Computed values

At the r²SCAN level, the (001) surface of Mo2Ge3 (C2/m) (8.0 Å film) shows a surface energy of 1.61 J/m².
At the SCAN+rVV10 level, the (110) surface of Gd2Ge2O7 (C2/m) (16.6 Å film) shows a magnetic moment of 1.27 μB per atom.
According to LDA, an In_Pd center (4-fold site) in La₂Pd₃IrSn₄ (C222) (sublattice concentration 1/9) (remark: doubtful: it includes the strain energy of another functional's geometry) has a substitution energy of 1.18 eV.
According to RS-DDH, a neutral V_La center (site 1 of 2) in SrLa₂ZrO₆ (R3) (70-atom host supercell) has a calculated gap between filled and empty levels of 3.202 eV, a net spin moment of the cell of 3 μB and a largest spin moment on one atom of 0.624 μB.
At the HSE level, a slab model of the (110) surface of Fe₂CuAl₃ (roughly 8 Å in thickness, outermost Cu sites occupied by Mn) (remark: doubtful) shows a work function of 4.60 eV.
At the DD-RSH-CAM level, a neutral v_V center in SrAlVO₅ (C2/c) (32-atom host supercell) (remark: doubtful) shows a calculated widest gap near the Fermi level of 2.366 eV.
At the r²SCAN level, ordered SrS₀.₈Se₀.₂(100) surface (C2/m) (d_slab = 18.4 Å) shows an ionization energy of 3.55 eV.
At the GGA-PBEsol level, ZrPdSi(101̄0) surface (P6̄2m) (d_slab = 22.8 Å) shows a density of states within about 0.2 eV of the Fermi level of 0.528 states/eV per atom.
At the r2SCAN+SOC level, Sr3MgIn (Cmcm) shows a formation energy of -0.27 eV per atom.
At the rigid-ion Morse (force field) level, Mg₂CaZnO₄ (Pmm2) shows a volume of 10.6 Å³ per atom.
According to HSE, a Sc_Ga center in GaN (sublattice concentration 1/18) has a calculated widest gap near the Fermi level of 3.332 eV and a calculated gap between filled and empty levels of 3.332 eV. Experiment gives undoped GaN (wurtzite, P63mc) a band gap of 3.4 eV (optical).
According to LDA, Cd substituting for Cu (site 2 of 4) in Ni2Cu4Al (R3m) (25% Cd) has a density of states within about 0.4 eV of the Fermi level of 0.742 states/eV per atom, a spin polarisation near the Fermi level of -5.96 %, a net spin moment of the cell of 0.123 μB and a largest spin moment on one atom of 0.115 μB.
At the GGA-PBEsol level, MnFe5PdNi3 (P4mm) (remark: doubtful) shows a formation energy of 0.00 eV per atom.
According to r²SCAN, an Au_Pt center (site 2 of 5) in Ru₇Rh₂Pt₅ (P3m1) (with 6.67% gold) has a lattice constant a of 2.729 Å, a lattice constant c of 30.99 Å, a mean distance from the doped site to its 12 nearest neighbours of 2.793 Å and a change in volume per atom of 0.340 %.
At the GGA-PBEsol level, ordered PbS₀.₂₅Se₀.₅Te₀.₂₅ (C2/m) (remark: doubtful) shows a hole mass (harmonic mean over directions) of 0.110 m_e.
According to SevenNet-0 (machine-learned potential), a neutral V_Na center (next to 2 Cl and 4 H) in Na₅HCl₄ (I4/mmm) (30-atom simulation cell, with respect to the elemental phases) has a formation energy of 2.21 eV.
At the r²SCAN level, Li₂SnS₃ (Cc) shows a formation energy of -1.07 eV per atom.
At the AM05 level, a Pb_Ga center in Zn₃GaO₄ (I4̄2m) (sublattice concentration 1/4) shows a density of states within about 0.4 eV of the Fermi level of 0.091 states/eV per atom.
According to r²SCAN, W₆Mo (Fmmm) has a lattice constant a of 3.164 Å, a lattice constant b of 4.481 Å, a lattice constant c of 31.35 Å, a density of 17.91 g/cm³, a mean distance to the nearest neighbour of 2.740 Å and a shortest distance between two atoms of 2.737 Å.
According to GGA-PBEsol, the (100) surface of Ba2CrO3F (P4/nmm) (9.8 Å film) has an ionization energy of 1.61 eV.
At the N12 level, a neutral Ga vacancy (site 3 of 8) in Ga8TeSe5S2 (P1) (32-atom cell) (remark: doubtful: the moment doesn't fit the electron count, so bands are partly filled on this k-mesh) shows a calculated widest gap near the Fermi level of 0.820 eV and a calculated gap between filled and empty levels of 0.000 eV.
According to MS-B86bl, a neutral S_W center in TaWS₂Se₂ (P3m1) (24-atom simulation cell, with respect to the elemental phases) (remark: doubtful: it includes the strain energy of another functional's geometry) has a formation energy of 5.94 eV.
At the HSE level, MgCd₂STe₂(112̄0) surface (P3m1) (d_slab = 4.4 Å) shows a calculated smallest direct gap of 3.168 eV.
According to HSE, a neutral V_Cd center in ordered Cd₀.₅Zn₀.₅S₀.₂₅Se₀.₇₅ (Amm2) (32-atom host supercell) (remark: doubtful: the moment doesn't fit the electron count, so bands are partly filled on this k-mesh) has a calculated widest gap near the Fermi level of 1.464 eV, a calculated gap between filled and empty levels of 0.000 eV, a net spin moment of the cell of 1.5 μB and a largest spin moment on one atom of 0.277 μB.